Simulation summary

HSE06+BSE predicts that LiNb3O8 (C2/c) has an EB of the lowest-lying direct exciton of 0.510 eV and a refractive index at 589 nm including excitonic effects of 2.457.
HSE06 predicts that A15 SnV3 has a calculated band gap of 0.0 eV. In the lab, it shows a band gap of 0 eV (a metal, no gap).